formula	space group	system	measured	functional	remark	result
β-Sn	I41/amd	-1.2% biaxial strain in the (100) plane	unstrained Sn (I41/amd): volume = 27.06 Å³/atom (298 K, diffraction)	r2SCAN	-	cell volume per atom 27.2 Å³ per atom
Sc2PSe	P4/mmm	-	-	r2SCAN	-	ab-plane ρ × λ 14.89 10⁻¹⁶ Ω m²; ρ_0 × λ (∥ c) 15.06 10⁻¹⁶ Ω m²
Cu2GaAlSeS3	P1	-	-	PBEsol	-	directional harmonic mean hole mass ⟨1/m_h*⟩⁻¹ 0.406 m_0; polycrystalline shear modulus in the Voigt-Reuss-Hill approximation 35.23 GPa; polycrystalline Young's modulus (Hill) 92.82 GPa; ν_VRH 0.318; polycrystalline longitudinal sound velocity 5.484 km/s
Al₃As₂Bi	Imm2	-	-	PBEsol	-	ρ 4.771 g/cc; average nearest-neighbor distance 2.501 Å; cell parameter a 4.165 Å; lattice constant b 12.49 Å; length of lattice vector c 5.886 Å; average nearest-neighbor distance at the 4-coordinate Bi site 2.703 Å
Ta₃WAs₄	C2	-	-	PET-OMAD-S (machine-learned potential)	-	cell volume per atom 16.7 Å³ per atom
CrCl3	R-3c	on the lattice of MoCl3	-	r2SCAN	without LO-TO splitting	highest-frequency Γ mode without LO–TO splitting 310 cm^-1
V₂C	R3̄m	in the unit cell of Mo₂C	-	PBEsol	without LO-TO splitting	highest-frequency Γ mode without LO–TO splitting 672 cm^-1
MgInCl₃	Pm3̄m	-	-	TPSS	-	theoretical energy band gap 3.59 eV
Co₂AgAl	P3m1	uniaxial strain ε = +1% along [11̄00]	-	rMS-RPBEl	-	electronic DOS in a window of about ±0.2 eV centered on the Fermi energy 0.572 states/eV per atom; Fermi velocity averaged over the Fermi surface 3.500 10⁵ m/s; spin polarisation near the Fermi level -41.16 %; maximum site-projected spin moment 1.943 Bohr magnetons
InB₃P₃Sb	R3m	-	-	SOGGA	-	formation energy from the elements 0.17 eV atom⁻¹
wurtzite BN	-	+1.12% [11̄00]/[112̄0] shear strain	unstrained BN (hexagonal, AA' stacking, P63/mmc): highest zone-centre phonon = 1366 cm⁻¹ (Raman spectroscopy)	r2SCAN	without LO-TO splitting	highest-frequency Γ mode without LO–TO splitting 1146 cm^-1
Mg₂CuAgAl₂	C2/m	-	-	r2SCAN+rVV10	-	electronic DOS in a window of about ±0.4 eV centered on the Fermi energy 0.240 states/eV per atom; mixing energy relative to MgCuAl and MgAgAl in the Imma structure 9.337 meV/atom
Te₂Se	P6₃mc	+3% [11̄00] uniaxial strain, lateral dimensions fixed	-	HSE06+D3	without LO-TO splitting	highest-frequency Γ mode without LO–TO splitting 203 cm^-1
MgBi₂Te₄	R3̄m	+3.6% [0001]/[11̄00] shear strain	-	SevenNet-l3i5+D3(BJ) (machine-learned potential)	-	lowest zone-center optical phonon frequency (negative if imaginary) 29.51 cm^-1
BaPt2As	I-42d	-	-	LDA	doubtful	electronic DOS in a window of about ±0.2 eV centered on the Fermi energy 0.322 states/eV per atom
PbGe₄SSe₄	R3m	-	-	PET-OMat-S (machine-learned potential)	-	cell volume per atom 24.6 Å³ per atom
Nb₂PtAl₃	Cmmm	-	-	r2SCAN	-	cell volume per atom 15.9 Å³ per atom
Na₂In₂Se₃Te	C2	-	-	LDA	-	theoretical minimum vertical band gap 1.174 eV
K₂SrCdCl₆	Fm3̄m	-	-	r2SCAN	-	lowest zone-center optical phonon frequency (negative if imaginary) -67.71 cm^-1; average high-frequency dielectric constant 2.550; orientationally averaged refractive index in the long-wavelength limit 1.597; refractive index difference n_e − n_o 0.000
Zn2SnSe4	P-42m	-	-	PBEsol	-	bulk modulus 42 GPa
NaSrCO3F	P-6m2	-	-	PBEsol	without LO-TO splitting	highest-frequency Γ mode without LO–TO splitting 1419 cm^-1
BaVO₂H	P4/mmm	-	-	WC	-	net spin moment 0.39 μ_B/atom
SrLaNaSSe₂	Cmcm	-	-	r2SCAN	-	average high-frequency dielectric constant 5.355; orientationally averaged refractive index in the long-wavelength limit 2.314
Tl₂Ga₂S₃Te	P3m1	under an applied pressure of 1.5 GPa	-	evGW0@r2SCAN	-	theoretical minimum vertical band gap 0.699 eV